Compound, Space group, experimental value, Theory, Atomic volume [A^3/atom]
CaZn₁₁Al, C2/m, -, DFT-r2SCAN, 15.5
La₂NiGa₇, P4̄m2, -, DFT-r2SCAN, 19.4
K₃Mo₂O₆F₃, P6₃/mmc, -, DFT-r2SCAN, 15.9
Ba₂AlTe₃O₁₂, R3̄m, -, DFT-r2SCAN, 14.4
Pd₃Ag₆Au₂, P1̄, -, DFT-r2SCAN, 16.6
Ca3Au7Si2, P2/m, -, DFT-r2SCAN, 21.2
Ra2NpS6, P42/nmc, -, r2SCAN+rVV10, 27.0
V2Co3Ga3, Immm, -, DFT-r2SCAN, 12.1
Ca₃Mg, P4/mmm, -, DFT-r2SCAN, 37.4
MnPS3, R-3, -, r2SCAN+rVV10, 20.3
La2Ni2O5, P42/m, -, r2SCAN+U, 13.2
Tl₂Ag₂ThTe₄, C2/m, -, r2SCAN+rVV10, 31.5
La₅Ni₆, Cmmm, -, DFT-r2SCAN, 21.8
Pb₄GaSb₃O₁₃, R3m, -, DFT-r2SCAN, 13.7
HfAu₃, Pmmn, -, DFT-r2SCAN, 18.0
Fe2Ta11Se8, Pnnm, -, DFT-r2SCAN, 19.5
K₇SrGd₂B₁₅O₃₀, R32, "volume 13.99 Å³/atom (296 K, diffraction)", DFT-r2SCAN, 14.1
Cr₄Rh₃Ir₂, C2/m, -, DFT-r2SCAN, 13.6
V₅Al₂, C2/m, -, DFT-r2SCAN, 14.1
K₂Na₂IO₆, C2/m, -, DFT-r2SCAN, 15.8
C₁₄H₂₄FeKN₈, I4/m, "volume 9.90 Å³/atom (298 K, diffraction)", r2SCAN+rVV10, 9.3
RbHoGeS₃, P2₁/m, -, r2SCAN+rVV10, 27.3
Sr4AgZn3, Pmm2, -, DFT-r2SCAN, 31.5
Fe₄CoRh₃, P4/mmm, -, DFT-r2SCAN, 12.9
BaMnFeP₂, I4̄m2, -, DFT-r2SCAN, 20.2
RhPd₅Pt₄, C2/m, -, DFT-r2SCAN, 15.0
Sc2RhGa5, I4/mmm, -, DFT-r2SCAN, 16.3
beta-Na₂UO₄, Pbca, Na2UO4 (Pccn): volume 14.49 Å³/atom (diffraction), DFT-r2SCAN, 14.3
C₇H₄AgNO₂S₂, P2₁/c, -, r2SCAN+rVV10, 11.8
LaIrO4, P21/c, -, DFT-r2SCAN, 13.3
Rb₄Ce₃HfSe₈, R3̄m, -, r2SCAN+rVV10, 31.1
LiPu₂S₃, Immm, -, DFT-r2SCAN, 22.5